DFT results

Sn2BiScSe2S3 (space group #8) (+3.6% (001) biaxial strain) was studied in PET-OMat-S (machine-learned potential), where its energy relative to the unstrained structure equals 17.72 meV atom⁻¹ and its average in-plane stress (σ_xx + σ_yy)/2 (tensile > 0) equals 2.666 GPa. laitakarite (Bi4Se3) (space group R-3m) (+2% biaxial strain in the (10-10) plane) was studied in GFN1-xTB (tight binding), where its volume per atom equals 27.9 Å3/atom. As measured, unstrained Bi4Se3 (R-3m) has a volume of 30.08 Å³/atom (diffraction). Bi4As2Se3 (space group P-3m1) (+1.5% uniaxial strain along [1-100]) was studied in HSE06+D3, where its theoretical band gap E_g equals 0.68 eV. Within MACE-MPA-0 (machine-learned potential), Sr2LuAsO6 (space group #12) is found to have a formation enthalpy of -2.81 eV per atom. MnFe3 (space group #225) was studied in HSE06, where its theoretical band gap E_g equals 0.00 eV. Within PBEsol, B4N2AsSb (space group P-4m2) is found to have an electronic density of states near the Fermi level (within about 0.2 eV) of 0.146 states/eV per atom. CBrF3 (space group Cmc21) was studied in optB88-vdW, where its volume per atom equals 16.1 Å3/atom. Measurements on CBrF3 (P21/c) find a volume of 17.63 Å³/atom (2 K, diffraction). carbon dioxide (CO2) (space group #60) was studied in HSE06+D3 (remark: doubtful), where its hole effective mass m_h* harmonically averaged over directions equals 3.464 m₀. Within PBEsol, Rb2TlTb3S6 (space group C2/m) (at 1 GPa) is found to have a net spin moment of 1.50 Bohr magnetons per atom. cuprous ferrite (CuFeO2) (space group #194) (up-up-down-down antiferromagnetic order) was studied in AM05+U (remark: doubtful: it relaxed to a cell whose proportions differ from the given one's by over 8%), where its net spin moment equals 0.00 Bohr magnetons per atom. In experiments on CuFeO2 (delafossite, rhombohedral, R-3m), the saturation moment per atom is 1.25 μB (powder, in a saturating field, 8 K, pulsed-field magnetization). Within PET-MAD-S 1.6 (machine-learned potential), NbMoAuAl5 (space group #25) is found to have a formation enthalpy of -0.40 eV per atom. Fr2KGaCl6 (space group #225) was studied in SCAN, where its volume per atom equals 30.8 Å3/atom. Within LDA, PdPt5Ge3 (space group Amm2) is found to have a formation enthalpy of -0.42 eV per atom. Within PET-OMat-S (machine-learned potential), Ni2AgCuIn8 (space group #89) is found to have an elastic stiffness coefficient c44 of 3.98 GPa, a ν_VRH of 0.428, a polycrystalline longitudinal elastic wave velocity v_l of 3.023 km/s, a transverse elastic wave velocity in the polycrystal of 1.071 km/s and a Debye temperature (elastic) of 133.0 K. Within SOGGA11, HfTi2Zn3 (space group #123) is found to have a B_0 of 106 GPa. Within HSE06, KAuTeSe2 (space group #15) is found to have a CBM effective mass of 0.28 m₀.